Calculated properties

[MVS] LiSmSe2 (space group R-3m): net moment = 1.25 μB/atom
[HISS] Fe3CuBi2Sb2Te4 (space group Pm), SL with (m, n) = (1, 1) (remark: not the ground state): net moment = 0.74 μB/atom
[PBEsol] ordered Mn2CoSn0.5Si0.5 (space group P-4m2), SL with (m, n) = (1, 1) (remark: doubtful): net moment = 0.75 μB/atom
[LDA] RuCo (space group Pmma): net moment = 0.21 μB/atom
[PBEsol] MnRhZn2 (space group P4/mmm): net moment = 0.99 μB/atom
[HISS] WPt2Co (space group Ama2): net moment = 0.52 μB/atom
[r2SCAN] NaSmTe2 (space group R-3m): net moment = 1.28 μB/atom
[r2SCAN] Mn2Co4SiGe (space group P4/nmm), 2 + 2 superlattice: net moment = 1.25 μB/atom
[r2SCAN] Ti2Nb2MoCo3 (space group P4mm), SL with (m, n) = (2, 2): net moment = 0.46 μB/atom
[PBEsol] Fe3Ni3C2 (space group P321), SL with (m, n) = (1, 1): net moment = 0.69 μB/atom
[r2SCAN+rVV10] CrSCl, two-dimensional crystal, 2L, θ = 180°, Cl atop Cr: net moment = 1.00 μB/atom
[HSE03] MnPtSe4 (space group C2/m): net moment = 0.52 μB/atom
[PBEsol] Cr2As (space group Fm-3m) (remark: not the ground state): net moment = 1.32 μB/atom
[PBEsol] MnPd4Ni3 (space group I4/mmm): net moment = 0.88 μB/atom
[PBEsol+U] MgMnW2O8 (space group P2), 1 + 1 superlattice (remark: not the ground state): net moment = 0.42 μB/atom
[PBEsol] Mn2Cu5Ni5 (space group Pmc2_1), SL with (m, n) = (2, 2): net moment = 0.71 μB/atom
[r2SCAN] ErPS4 (space group I4_1/amd): net moment = 0.50 μB/atom
[MGGAC] FeNi2 (space group P-3m1): net moment = 1.41 μB/atom; vs experimental value: FeNi2 (alloy, Fm-3m): saturation moment per atom = 1.444 μB (2 K, SQUID)
[r2SCAN] LaCmCl6 (space group P-6): net moment = 0.88 μB/atom
[HSE06] MnVRh2 (space group P4/mmm), SL with (m, n) = (3, 3) (remark: not the ground state): net moment = 1.42 μB/atom
[MS0] MnCu4ZnAl2 (space group P4/mmm): net moment = 0.47 μB/atom
[LDA] Mn2Ga2Se5, two-dimensional crystal (remark: not the ground state): net moment = 1.03 μB/atom
[rev-vdW-DF2] ordered Hf0.5Ti0.5Br1.5Cl1.5 (space group P31m), SL with (m, n) = (1, 1) (remark: doubtful: the k-mesh, or the interpolation on it, may be too coarse): net moment = 0.07 μB/atom
[HSE06] ordered Fe3Al0.5Ga0.5 (space group Pmmm), SL with (m, n) = (3, 3) (remark: doubtful: the cells may be in different spin or electronic states, so their differences needn't come from the stated change): net moment = 2.05 μB/atom